We ran PBEsol on HfC (P6₃mc) (remark: doubtful) and found that its mean electronic relative permittivity is 14.58.
We ran r2SCAN on FeAs (F-43m) and found that its volume is 17.6 Å³ per atom. When FeAs (Pnma) is measured, the volume is 13.81 Å³/atom (diffraction).
We ran r2SCAN on HfIr₃Rh₃As₄ (Amm2) (-2% isotropic strain within the (100) plane) and found that its calculated band gap is 0.00 eV.
We ran PBEsol on CsCl-type RuSi and found that its density is 8.712 g/cm³, its mean distance to the nearest neighbour is 2.519 Å, its lattice constant a is 2.909 Å and its mean distance from the Ru site to its 8 nearest neighbours is 2.519 Å. Experimentally, RuSi (Pm-3m) has a density of 8.5 g/cm³ (β, B2) and a = 2.9 Å (α, CsCl type).